Task: estimate the HSE06@PBE result for HfO2 [P42/nmc] (-0.5% biaxial strain in the (001) plane).
Answer: calculated band gap 6.46 eV
Experimentally, HfO2 (phase not stated) has a band gap of 5.6 eV (approximate, gate dielectric).

Q: What does revTPSS give for trigonal Pb2CGe [P3m1, trigonal]?
A: The calculated band gap is 0.00 eV.

Task: estimate the MS2 result for CaP6 [Pm-3m].
Answer: calculated band gap 0.00 eV

Q: What does rVV10 give for cubic titanium(IV) oxide [Fd-3m, cubic]?
A: The calculated band gap is 3.23 eV.
As measured, TiO2 (phase not stated) has a band gap of 3.0 eV (bulk).

Task: estimate the LDA result for orthorhombic AlB3Sb4 [Amm2, orthorhombic].
Answer: calculated band gap 0.00 eV

Task: estimate the GLLB-SC result for rhombohedral ordered GeS0.5Te0.5 [R3m, rhombohedral].
Answer: calculated band gap 0.61 eV

Q: What does PBE give for Co3Ag3Sn2 [Pmm2] (-1% biaxial strain in the (100) plane)?
A: The calculated band gap is 0.00 eV.

Q: What does SCAN give for B20 RhGe [P213]?
A: The calculated band gap is 0.00 eV.
Experimentally, RhGe (P213) has a band gap of 0 eV (metallic, no gap).

Task: estimate the LDA result for Sn6SSe2Te3 [C2/m] (on the lattice of Ge6SSe2Te3).
Answer: calculated band gap 0.00 eV

Task: estimate the PBE+D3(BJ) result for trigonal Ga2Li2Se3Te [P3m1, trigonal].
Answer: calculated band gap 0.00 eV

Q: What does r²SCAN+D4 give for trigonal Bi2Se [P-3m1, trigonal] (biaxially strained by +1% in the (0001) plane)?
A: The calculated band gap is 0.00 eV.

Task: estimate the SCAN result for monoclinic GeSi2C3 [C2/m, monoclinic].
Answer: calculated band gap 0.00 eV